DFT results

Compound; Space group; System; Method; Remark; Result; lab value
tetragonal Co1 Ga8 Zr2; No. 123; -; DFT-r2SCAN; -; "current spin polarisation (positive for majority spin) 0.00 %; minimum directional plasma frequency 3.31 eV; max. eigenvalue of the ωp tensor 5.61 eV; resistivity × mean free path (ρλ) 14.0 10⁻¹⁶ Ω m²; minimum ρλ over the transport axes 11.3 10⁻¹⁶ Ω m²; product of bulk resistivity and mean free path along the least favourable axis 26.5 10⁻¹⁶ Ω m²"; -
tetragonal Dy2 Ge2 In1; No. 127; -; DFT-r2SCAN; -; ρ(300 K) for 8 nm × 8 nm wire from r2SCAN 55.1 μΩ·cm; -
monoclinic Cu2 S1 Si1 Te3 Zn1; No. 8; -; DFT-r2SCAN; -; formation energy per atom -0.31 eV per atom; -
tetragonal Hf1 Pt4 Ti1 Zn2; No. 123; -; DFT-PBEsol; -; bulk modulus B 214 GPa; -
Zn3BeS4; P63mc; -; DFT-HSE06; -; theoretical lowest direct bandgap 4.03 eV; -
tetragonal Be2 Se1 Te1; No. 122; -; r²SCAN+rVV10; -; bulk modulus B 70 GPa; -
CuHg2GaTe4; I-42m; -; r²SCAN+rVV10; -; "rigidity modulus 18 GPa; E 49 GPa"; -
orthorhombic Mo4 V1 W4; No. 69; (001) surface plane; DFT-r2SCAN; -; work function φ 4.63 eV; -
GeSbTe3; R-3; -; HSE06+D3; -; theoretical E_gap 0.38 eV; -
2H-tungsten(IV) telluride; No. 194; -; DFT-HSE06; -; theoretical lowest direct bandgap 1.44 eV; -
rhombohedral Cu1 Ir3 Na1 Sb2 Sn2 Ta3; No. 160; (0001) surface plane; DFT-r2SCAN; may be polar; E_surf 0.65 J m⁻²; -
monoclinic As2 S2 Se1; No. 14; -; DFT-HSE06; -; theoretical lowest direct bandgap 1.92 eV; -
cubic thulium(II) telluride (TmTe); No. 225; -; r²SCAN+rVV10; -; V/N 27.3 Å³ per atom; volume = 27.67 Å³/atom (diffraction)
Ca2Pd2Pt2P3; I-4m2; -; DFT-r2SCAN; -; "crystallographic density Dx 8.02 g/cm³; energy above the lowest-energy combination of other phases -13 meV per atom; cohesive energy 4.83 eV per atom; D(EF) 0.34 per eV per atom"; -
tetragonal Au8 Hg3 O16 Zn1; No. 115; -; r²SCAN+rVV10; -; V/N 15.0 Å³ per atom; -
triclinic Ag1 Ca2 N1; No. 2; -; DFT-r2SCAN; -; magnetic moment 0.00 μB per atom; -
perovskite-type copper(II) tantalate; No. 47; temperature: 300; r²SCAN+U; without scattering by spins; directionally averaged isotopically pure lattice thermal conductivity κ_lat at 300 K from the Boltzmann transport equation with r²SCAN+U 9.58 W m⁻¹ K⁻¹; -
trigonal La4 O24 Pb4 Ti7; No. 147; -; r²SCANh, of the electrons alone, at long wavelengths; -; "Δn 0.142; index of refraction (n) 2.418"; -
tetragonal O1 V8; No. 136; -; DFT-r2SCAN; -; magnetic moment 0.00 μB per atom; -
trigonal Au3 Cs1 S2; No. 164; -; DFT-HSE06; -; theoretical E_gap 2.86 eV; -
cubic Mg1 Rh2 Se4; No. 227; (110) surface plane; r²SCAN+rVV10; may be polar; E_surf 1.10 J m⁻²; -
orthorhombic Al1 C4 N1 Si4; No. 36; -; DFT-r2SCAN; -; "crystallographic density Dx 3.23 g/cm³; energy above the lowest-energy combination of other phases 27 meV per atom; cohesive energy 6.29 eV per atom"; -
orthorhombic tellurium(IV) oxide (TeO2); No. 61; -; HSE06+D3; -; formation energy per atom -0.92 eV per atom; formation enthalpy = -77.1 kcal/mol (tellurite)
cubic Al2 Mg1 Se4; No. 227; -; r²SCAN+rVV10; -; magnetic moment 0.00 μB per atom; -